DFT results

With GFN1-xTB (tight binding), we obtain for c-TiS2 a volume of 18.8 Å^3/atom. In experiments on TiS2 (C2/m), the volume is 39.12 Å³/atom (diffraction).
With HSE06, we obtain for Fe3CoNi2Zn2N2 in Fmmm, orthorhombic a volume of 11.2 Å^3/atom.
Calculations on SnMoS4 in Cm with r²SCAN+rVV10 yield a volume of 20.5 Å^3/atom.
Calculations on Pd9InSb2 in P-3m1, trigonal with MS-B86bl yield a volume of 15.9 Å^3/atom.
Calculations on GeSi5C5Sn in P3m1 (at 20 GPa) with PBEsol yield a volume of 11.3 Å^3/atom.
Calculations on Ir4Ni in I4/m, tetragonal with PBEsol yield a volume of 13.4 Å^3/atom.
Calculations on V2TaWGe8 in P-1, triclinic with HSE06 yield a volume of 14.9 Å^3/atom.
Calculations on BaCd3Se4 in P63/mmc, hexagonal with r2SCAN yield a volume of 25.7 Å^3/atom.
With PET-OMat-S (machine-learned potential), we obtain for Rb2FeIr3As4 in C222 a volume of 22.9 Å^3/atom.
Calculations on ordered In0.75Al0.25P in P3m1, trigonal with PET-OMAD-S (machine-learned potential) yield a volume of 24.1 Å^3/atom.
With HSEsol, we obtain for TiV3NiZn in I4/mmm, tetragonal a volume of 13.0 Å^3/atom.
Calculations on La2BCl in R-3m with LAK yield a volume of 27.1 Å^3/atom.
Calculations on PtI2Br2 in P2/m, monoclinic with LDA yield a volume of 27.4 Å^3/atom.
With PBEsol, we obtain for cubic Sr2Si in Fm-3m (-1.6% biaxial strain in the (001) plane) a volume of 34.7 Å^3/atom. In experiments on unstrained Sr2Si (Pnma), the volume is 33.35 Å³/atom (diffraction).
Calculations on AuAsTe4 in C2/m, monoclinic (uniaxial strain ∥ [100]: -0.75%) with PBEsol yield a volume of 26.0 Å^3/atom.
With r2SCAN, we obtain for LaYBiSe in Cm, monoclinic a volume of 30.0 Å^3/atom.